First-principles data

| formula | space group | method | result | experimental value |
|---|---|---|---|---|
| tetragonal W4Al | No. 87 | DFT-PBE | average volume per atom 15.9 Å³ per atom | - |
| trigonal Li7Si2 | No. 164 | PBEsol, harmonic | softest optical mode frequency at q = 0 in GGA-PBEsol (negative if unstable) 112 cm^-1; highest Γ-point phonon frequency without LO-TO splitting (PBEsol) 423 cm^-1; lowest cell-doubling zone-boundary phonon frequency from PBEsol (imaginary frequencies given as negative) 77 cm^-1; PBEsol frequency of the most unstable phonon mode (negative, or 0 if no mode is unstable) 0 cm^-1; highest phonon frequency calculated with PBEsol 447 cm^-1; average phonon frequency (PBEsol) 289 cm^-1 | - |
| orthorhombic Sr2Cu3O5 | No. 71 | vdW-DF-cx | average volume per atom 13.9 Å³ per atom | - |
| TlTaO3 | Pm-3m | r²SCAN+rVV10 | average electron effective mass 0.47 mₑ | - |
| tetragonal NdRu2Si2 | No. 139 | PBEsol, at 300 K with vibrations | V(300 K) from PBEsol including phonons 17.04 Å³ per atom | volume 17.00 Å³/atom (diffraction) |
| tetragonal BaMn2P2 | No. 139 | DFT-HSE06 | calculated VBM–CBM gap 0.98 eV | - |
| trigonal CaLa4Ti4O15 | No. 165 | DFT-r2SCAN | average volume per atom 12.1 Å³ per atom | - |
| tetragonal ordered Sr0.5Ca0.5Tl7 | No. 99 | PBEsol, Reuss's bound at 300 K | PBEsol-calculated K_Reuss at room temperature 31.6 GPa | - |